formula	space group	system	expt.	theory	average volume per atom [A^3/atom]
YCuCs2Cl6	Fm-3m	-	-	DFT-r2SCAN	28.2
thortveitite-type calcium pyroarsenate	-	-	-	CHGNet 0.3.0 (machine-learned potential)	15.1
ReO3-type tungsten trioxide	-	uniaxially strained by +2.4% along [111]	unstrained WO3 (P21/c): volume 13.24 Å³/atom (diffraction)	MACE-MPA-0 (machine-learned potential)	14.5
SnTiO4	C2	-	-	DFT-PBEsol	23.6
Sr2TiNbO6	P4/mmm	-	-	DFT-PBEsol	12.4
SiC	Pmma	at 8 GPa	SiC (24-layer polytype, R3m) at ambient pressure: volume 10.37 Å³/atom (diffraction)	r2SCAN+D4	10.0
In2Al4PAs5	Cm	-	-	MACE-MPA-0 (machine-learned potential)	24.8
cubic BiAlO3	-	-	-	DFT-PBE	10.9